Computed values

At the DFT-r2SCAN level, Al4V (P21/m) (no spin) shows a volume of 15.4 Å³/atom.

According to HSE06+D3, HgCdGeS4 (Pc) has a volume of 23.4 Å³/atom.

According to r2SCAN+U, Fe9O14 (P21/c) has a volume of 10.1 Å³/atom.

At the r2SCAN+rVV10 level, KHTe2O6F2 (P-1) shows a volume of 15.2 Å³/atom.

At the DFT-r2SCAN level, TaTi3O2 (Cmcm) shows a volume of 12.4 Å³/atom.

At the DFT-r2SCAN level, Cu3La4Si3Br (P-6m2) shows a volume of 23.4 Å³/atom.

At the DFT-r2SCAN level, Fe3CaC (Pm-3m) shows a volume of 13.4 Å³/atom.

According to DFT-r2SCAN, Ni9Ge4B2 (I-42m) has a volume of 10.9 Å³/atom.

According to DFT-r2SCAN, Al3Hf11B16 (P-6m2) has a volume of 11.9 Å³/atom.

At the DFT-r2SCAN level, Ir2Se3O9 (P63/m) shows a volume of 17.7 Å³/atom.

At the DFT-HSE06 level, Cu4TiTe2S2 (Fmm2) shows a volume of 21.0 Å³/atom.

According to DFT-r2SCAN, Bi2O3 (P42/n) has a volume of 17.1 Å³/atom. Experiment gives Bi2O3 (P-421c) a volume of 16.88 Å³/atom (diffraction).

According to DFT-r2SCAN, In2Ba3N4 (C2/c) has a volume of 20.2 Å³/atom.

According to DFT-r2SCAN, Ta4Ti8Sc4Zn7MgO40 (P2) has a volume of 12.1 Å³/atom.

At the r2SCAN+U level, delafossite PdCoO2 shows a volume of 10.3 Å³/atom.

According to DFT-r2SCAN, Sc3Cu4Bi2O6 (P-3m1) has a volume of 15.4 Å³/atom.

According to DFT-r2SCAN, β-Pd3Mg (Pm-3m) has a volume of 15.2 Å³/atom.

According to DFT-r2SCAN, La3SnC (Pnma) has a volume of 28.3 Å³/atom.

At the DFT-r2SCAN level, GaNi3B2 (C2/m) shows a volume of 9.3 Å³/atom.

According to r2SCAN+rVV10, Rb3SeS4 (C2) has a volume of 29.8 Å³/atom.

At the r2SCAN+rVV10 level, TlBO2 (R-3c) shows a volume of 15.1 Å³/atom. When TlBO2 (P41) is measured, the volume is 15.91 Å³/atom (diffraction).

At the DFT-r2SCAN level, Hf20Zn19N40 (Cm) shows a volume of 12.2 Å³/atom.

At the DFT-r2SCAN level, Ga2CoMg (I4/mmm) shows a volume of 14.3 Å³/atom.

According to r2SCAN+U, Ga2O3 (Ia-3) has a volume of 9.9 Å³/atom. Measurements on Ga2O3 (C2/m) find a volume of 10.44 Å³/atom (273 K, diffraction).